formula & symmetry & case & method & result & experimental value \\
\hline
LiMn2FeF8 & P-1, triclinic & start: HSE06 & spin-polarised G₀W₀@HSE06 & energy of the lowest unoccupied d state relative to the CBM (G0W0 on HSE06) 0.00 eV & - \\
ScZrCuZn & F-43m, cubic & - & DFT-PBE & atomic volume 18 Å^3/atom & - \\
CuZnO2 & C2/m, monoclinic & - & DFT-r2SCAN & atomic volume 10 Å^3/atom & - \\
Fe4Co2NiIr & P4/mmm, tetragonal & - & DFT-r2SCAN & ρ 10.16 g/cm3 & - \\
CsSmO2 & P63/mmc, hexagonal & - & DFT-PBE & enthalpy of formation -2.5 eV atom⁻¹ & - \\
CsRb2TaTe5 & P1, triclinic & - & r²SCAN+rVV10 & atomic volume 38 Å^3/atom & - \\
chromic chloride & P63/mcm, hexagonal & - & r²SCAN with spin-orbit coupling in second variation & r2SCAN orbital moment on the atom with the largest magnetic moment -0.016 Bohr magnetons & - \\
Y4Cu3Al5 & P2/m, monoclinic & - & DFT-r2SCAN & ρ 5.01 g/cm3; atomization energy per atom 4.30 eV atom⁻¹; density of states at the Fermi energy 0.67 per eV per atom & - \\
BaCu2As2 & I4/mmm & - & DFT (LDA) & ρ 7.18 g/cm3; density of states at the Fermi energy 0.45 per eV per atom & - \\
LiPdPtZn & I4/mmm & - & r²SCAN+rVV10 & ρ 11.77 g/cm3; energy above the lowest-energy combination of other phases -1 meV atom⁻¹; atomization energy per atom 4.07 eV atom⁻¹; density of states at the Fermi energy 0.19 per eV per atom & - \\
Mn3Fe2F12 & P2, monoclinic & - & r²SCAN+U & atomic volume 13 Å^3/atom & - \\
AgPbI3 & R-3 & - & r²SCAN+rVV10 & calculated direct gap Eg^dir 2.94 eV & - \\
RaAgF6 & P-1, triclinic & - & DFT-r2SCAN & atomic volume 15 Å^3/atom & - \\
1T-niobium(IV) telluride & - & - & r²SCAN+D4 & enthalpy of formation -0.5 eV atom⁻¹ & - \\
MgCu2Be3 & P6/mmm, hexagonal & - & DFT-r2SCAN & rigidity modulus 80 GPa; Young's modulus of elasticity 194 GPa & - \\
NaLiTe & P63/mmc, hexagonal & - & r²SCAN+rVV10 & atomic volume 24 Å^3/atom & NaLiTe (Pnma): volume 25.07 Å³/atom (diffraction) \\